First-principles data

* Al2NP (space group R3m), (11-20) surface, 5.2 Å film: HSE06+D3(BJ) electron affinity χ 4.08 eV
* alpha-quartz SiO2 (space group P3221), (0001) surface, 9.1 Å film: rSCAN electron affinity χ 4.49 eV [lab value: SiO2 (amorphous): electron affinity = 0.9 eV (298 K)]
* CuSnO2 (space group Pm): LDA cell length a 4.467 Å, lattice parameter b 3.244 Å, c lattice constant 10.44 Å
* tin disulfide (space group Fd3̄m, no. 227), (001) facet, 10.4 Å thick film: PBE+D3 VBM depth below vacuum 5.96 eV [lab value: SnS2 (2H polytype, hexagonal layered, P-3m1): ionisation energy = 6.44 eV (single crystal, (001) face, 300 K, XPS valence band and secondary electron cut-off)]
* SnGeSe2 (space group Pmc21), sheet, 2 layers: HSE06@PBE theoretical minimum vertical band gap 1.502 eV
* GaAlS₃ (space group P1̄, no. 2), neutral Sᵢ, calculated in a cell of 30 atoms: PBEsol largest atomic shift in the host crystal 1.004 Å
* Si₂CGe (space group Pmn2₁, no. 31), Al_Si (3-fold site), Al doping level: 6.25%: PBEsol cell length a 3.369 Å, lattice parameter b 7.161 Å, c lattice constant 4.937 Å, average distance from the dopant site to its 3 nearest neighbors 2.061 Å, volume change per atom 0.735 %
* ordered W₀.₇₅Mo₀.₂₅S₁.₂₅Se₀.₇₅ (space group Cm, no. 8), Bi_Se (site 1 of 3), substituted fraction x = 1/6: r2SCAN+rVV10 (remark: doubtful: the moment doesn't fit the electron count, so bands are partly filled on this k-mesh) net spin magnetization integrated over the cell 0.875 μB, maximum local spin moment 0.147 μB
* B1 magnesium oxide, (110) facet, 9.0 Å thick film: LAK electron affinity χ 2.51 eV [lab value: MgO (Fm-3m): electron affinity = 1 eV]
* calcium fluoride (space group Pmc2₁, no. 26), (010) facet, 8.3 Å thick film: PBE VBM depth below vacuum 7.96 eV [lab value: CaF2 (Fm-3m): ionisation energy = 11.96 eV (printed as work function, Fermi energy plus half the gap)]
* tantalum pentoxide (space group Cmmm, no. 65), (010) facet, 6.5 Å thick film: PBE VBM depth below vacuum 5.56 eV
* Ba₂SnTiO₆ (space group P4mm, no. 99): PBE static relative permittivity 30.0
* ordered Na₂Se₂.₅S₀.₅ (space group Cm, no. 8): PET-OMat-S+D3(BJ) (machine-learned potential) volume per atom 23.2 Å^3/atom
* ordered TiTa₀.₅Nb₀.₅Si₄ (space group C222, no. 21): PET-OMat-S (machine-learned potential) E_form -0.54 eV atom⁻¹
* FePtPdNi (space group Pmmm, no. 47), Co_Pt, Co doping level: 25%: PBE electronic DOS in a window of about ±0.4 eV centered on the Fermi energy 0.823 states/eV per atom, spin polarization ratio near the Fermi energy -50.58 %, net spin magnetization integrated over the cell 19.47 μB, maximum local spin moment 3.025 μB
* In₂AlAs₃ (space group I4̄m2, no. 119), (100) facet, 6.4 Å thick film: PBE0@PBE VBM depth below vacuum 5.73 eV
* HfSiC₂ (space group P3m1, no. 156), (112̄0) facet, 5.0 Å thick film: PW91 (remark: doubtful: it includes the strain energy of another functional's geometry) surface energy σ 1.65 J m-2
* ordered Cd₀.₅Hg₀.₅S (space group P4̄m2, no. 115), neutral Hg_S, supercell size: 32 atoms, reference: pure elements: PBEsol energy of formation 2.74 eV
* PbGe (space group F4̄3m, no. 216), (110) facet, 11.4 Å thick film: PET-OMat-S (machine-learned potential) surface energy σ 0.46 J m-2
* WC-type molybdenum mononitride (space group P6̄m2, no. 187), (112̄0) facet, 5.7 Å thick film: r2SCAN (remark: doubtful: it includes the strain energy of another functional's geometry) surface energy σ 2.02 J m-2
* HfTi3O8 (space group C222): PBEsol highest phonon frequency at q = 0 for the cell used in the calculation 833.4 cm^-1, excess enthalpy over a mechanical mixture of I41/amd TiO₂ and I41/amd HfO₂ 15.00 meV/atom
* perovskite potassium zinc fluoride, neutral Fᵢ, calculated in a cell of 35 atoms: PBEsol net spin magnetization integrated over the cell 0.929 μB, maximum local spin moment 0.070 μB
* B3 aluminum arsenide, (110) facet, 12.0 Å thick film: r2SCAN average distance from each atom to its closest neighbor 2.436 Å, extent of the slab's atomic coordinates along the surface normal 10.47 Å, min. internuclear distance 2.417 Å
* cotunnite-type calcium hydride (space group Pnma, no. 62), (100) facet, 11.8 Å thick film: HSE06@PBE VBM depth below vacuum 5.94 eV
* MgZn2O3 (space group Imm2), (010) surface, 19.4 Å film: HSE06@PBE VBM depth below vacuum 7.67 eV
* ordered In₀.₆Ga₀.₂Al₀.₂As (space group R3m, no. 160), (112̄0) facet, 6.3 Å thick film: PBE (remark: doubtful: it includes the strain energy of another functional's geometry) surface energy σ 0.54 J m-2
* ThSiO4 (space group I41/amd), neutral O vacancy, 36-atom cell, from the pure elements: rev-vdW-DF2 (remark: doubtful: it includes the strain energy of another functional's geometry) energy of formation 6.09 eV
* NiPtF₆ (space group R3̄, no. 148), neutral Pt_Ni, calculated in a cell of 32 atoms: PBE (remark: doubtful: the moment doesn't fit the electron count, so bands are partly filled on this k-mesh) net spin magnetization integrated over the cell 5.673 μB, maximum local spin moment 1.722 μB
* MoSiO4 (space group Cmmm), (100) surface, 6.3 Å film: PET-OMAD-S (machine-learned potential) surface energy σ 1.31 J m-2
* orthorhombic barium hydride, (010) facet, 8.2 Å thick film: r2SCAN VBM depth below vacuum 4.00 eV
* RuB2-type osmium diboride, (100) facet, 7.2 Å thick film: PBE work function φ 5.08 eV
* ordered AlAs₀.₂Sb₀.₂P₀.₆ (space group Pm, no. 6): PBEsol harmonic average of the effective mass of holes over crystal directions 0.334 m_0, excess enthalpy over a mechanical mixture of R3m Al₅AsSb₄ and R3m Al₅AsP₄ 30.36 meV/atom